DFT results

| formula | symmetry | case | theory | remark | result | experimental value |
|---|---|---|---|---|---|---|
| SrPd$_2$Ga | R-3m, no. 166 | - | WC | - | average DOS within approximately ±0.2 eV of the Fermi level 0.469 states/eV per atom; Fermi-surface average of v$_F$ 6.260 10⁵ m/s | - |
| Ba$_2$SrSeO$_6$ | Fm-3m, no. 225 | - | BLYP | - | orientationally averaged electronic relative permittivity ε$_r$,∞ 3.989; n$_∞$ (orientational average) 1.997; linear birefringence (e-ray index minus o-ray index) 0.000 | - |
| Li$_2$SrI$_4$ | C2/m, no. 12 | - | r2SCAN meta-GGA | - | electron effective mass 0.69 m_e | - |
| Ba$_4$SeSH$_4$ | Cmmm, no. 65 | - | DFT-LDA | - | Γ-point frequency of the computational cell's topmost phonon branch 899.5 cm⁻¹ | - |
| B2 CoAl | Pm-3m | +1.5% shear strain between [001] and [110] | AM05 | without LO-TO splitting | highest-frequency Γ mode without LO–TO splitting 357 cm⁻¹ | - |
| CaMg2Bi2 | P-3m1 | - | PET-OMAD-S (machine-learned potential) | - | volume per atom 29.5 A^3/atom | volume 29.57 Å³/atom (173 K, diffraction) |
| potassium zinc indium selenide (KZn₂InSe₄) | I222 | - | r2SCAN meta-GGA | without LO-TO splitting | highest-frequency Γ mode without LO–TO splitting 326 cm⁻¹ | - |
| BaZnOTe | P6$_3$mc, no. 186 | - | MS0 | - | volume per atom 25.9 A^3/atom | - |
| CdZn3TeS3 | Amm2 | - | PBEsol+D3(BJ) | doubtful: it includes the strain energy of another functional's geometry | CdZn$_3$S$_4$–CdZn$_3$Te$_4$ mixing energy (Amm2 endmembers as reference) 84.34 meV per atom | - |
| α-AuO$_2$F$_6$ | - | - | vdW-DF-C09 | - | volume per atom 12.5 A^3/atom | volume 13.06 Å³/atom (diffraction) |
| TaNbN2 | P31m | - | DFT (PBEsol) | doubtful | average DOS within approximately ±0.4 eV of the Fermi level 0.123 states/eV per atom | - |
| Pd2In | Fd-3m | - | HSE06 hybrid DFT | - | calculated E$_g$ 0.00 eV | - |
| BaSrMgAs$_2$ | Cmc2$_1$, no. 36 | - | r2SCAN meta-GGA | - | m$_h$* (harmonic average over directions) 0.493 m_e | - |
| Cs2Pb2Cl5Br | Amm2 | - | r2SCAN meta-GGA | - | orientationally averaged electronic relative permittivity ε$_r$,∞ 3.564; n$_∞$ (orientational average) 1.888 | - |
| VNICl3 | P-1 | - | r2SCAN+D3(BJ) | - | volume per atom 26.0 A^3/atom | - |
| NbPtNi$_4$ | F-43m, no. 216 | - | r2SCAN meta-GGA | - | theoretical density 11.93 g/cm3; ⟨d$_{NN}$⟩ 2.476 Å; lattice parameter a 6.628 Å; mean bond length between the Ni site and its 6 nearest neighbours 2.343 Å | - |
| TiMoCN | P31m, no. 157 | - | r2SCAN+SOC | doubtful: it includes the strain energy of another functional's geometry | ΔH$_f$ -0.62 eV atom⁻¹ | - |
| RuCuAl$_6$ | Fm-3m, no. 225 | - | DFT (PBEsol) | without LO-TO splitting | highest-frequency Γ mode without LO–TO splitting 392 cm⁻¹ | - |
| Zn$_3$InAl | P6$_3$mc, no. 186 | - | r2SCAN meta-GGA | - | ΔH$_f$ 0.13 eV atom⁻¹ | - |
| alpha-V$_2$O$_5$ | - | under biaxial strain of -1.5% in the (100) plane | r2SCAN meta-GGA | - | longest center-to-vertex distance in the V coordination polyhedron 1.999 Å; lattice strain perpendicular to the (100) planes 0.911 % | - |
| D022 HfAl3 | I4/mmm | - | AM05 | - | volume per atom 16.9 A^3/atom | - |
| Hf$_2$S | P6$_3$/mmc, no. 194 | under biaxial strain of -2.4% in the (10-10) plane | DFT-LDA | - | calculated E$_g$ 0.00 eV | - |
| RbTcF$_6$ | Fm-3m, no. 225 | - | BEEF-vdW | doubtful: the average over energy may be far from the value at the Fermi level itself, and can even change the other way | average DOS within approximately ±0.2 eV of the Fermi level 2.074 states/eV per atom | - |
| Cd$_5$S$_4$Te | R3m, no. 160 | - | DFT (PBEsol) | - | c$_{44}$ 13.26 GPa; Hill-averaged Poisson ratio 0.371; polycrystalline longitudinal elastic wave velocity v$_l$ 3.852 km/s; transverse sound velocity v$_t$ of the polycrystalline aggregate 1.746 km/s; elastic Debye temperature θ$_D$ 196.8 K | - |